Simulation summary

Formula & Symmetry & System & Functional & Result & lab value \\
\hline
LaPtP & I41md & - & isotropic Eliashberg theory in PBEsol & isotropic Eliashberg Tc 0.9 K & - \\
In9Mo2S4 & P-3m1 & - & r2SCAN+rVV10 & maximum plasma frequency over all directions 7.53 eV; range of the plasma energy ħω_p over all directions (highest minus lowest) 6.53 eV & - \\
U2SrO7 & R-3m & - & DFT-r2SCAN & magnetization M 0.00 μ_B/atom & - \\
Nb2PbCCl2 & P-3m1 & - & DFT-PBEsol & cell volume per atom 19.5 Å³/atom & - \\
LiSi2N3 & Cmc2_1 & - & DFT-r2SCAN & electron effective mass for density of states calculations 1.03 m₀; smallest principal value of the conduction-band effective mass tensor 0.42 m₀; maximum directional electron effective mass 1.74 m₀; energy separation to the next conduction band at the CBM 0.09 eV; m*_DOS,h 5.86 m₀; minimum eigenvalue of the hole effective-mass tensor 0.97 m₀ & - \\
RbScCl2F2 & P4/mmm & - & DFT-r2SCAN & Tr(κL)/3 of the isotopically pure material at 300 K (BTE, r2SCAN functional) 2.73 W/(m K); r2SCAN BTE 4ph share of heat-carrying phonon scattering at T = 300 K 17 % & - \\
SrCaNi2P2 & P-6m2 & - & phonons alone in r2SCAN, at 300 K & r2SCAN electron mean free path at 300 K 8.0 nm & - \\
Y3Si & Pnma & - & a learned potential, Reuss's bound at 300 K, on a structure that the potential relaxed and DFT didn't & Reuss bulk modulus at 300 K from a machine-learning interatomic potential 54.3 GPa & - \\
IrMgH3 & P-3m1 & - & DFT-r2SCAN & magnetization M 0.00 μ_B/atom & - \\
YHSe & P6_3/mmc & temperature: 300, carriers: holes, doping: 19 & r2SCAN's bands with HSE06's correction to the gap (with spin-orbit coupling) & theoretical SOC-corrected band gap 2.67 eV & - \\
KTaSiO5 & Pna21 & - & DFT-HSE06 & theoretical smallest direct band-gap energy Eg,dir 5.79 eV & - \\
ThCr2Si2-type Ir2YSi2 & - & - & DFT-r2SCAN & electrical resistivity at 300 K 17.9 μΩ cm & - \\
disilver selenide & Cmcm & - & DFT-HSE06 & theoretical bandgap 1.43 eV & Ag2Se (P212121): band gap 0.15 eV \\
HfZnF6 & P4_2/m & - & DFT-r2SCAN & E_form -3.48 eV atom⁻¹ & - \\
CrB-type SrSi & Cmcm & - & DFT-PBEsol & electrical resistivity at 300 K 38.5 μΩ cm & - \\
Ru3HfB & Pm-3m & - & DFT-r2SCAN & theoretical density 11.95 g/cm3; energy relative to competing phases 19 meV atom⁻¹; cohesive energy (E_coh) 6.81 eV atom⁻¹; N(EF) 0.40 per eV per atom & - \\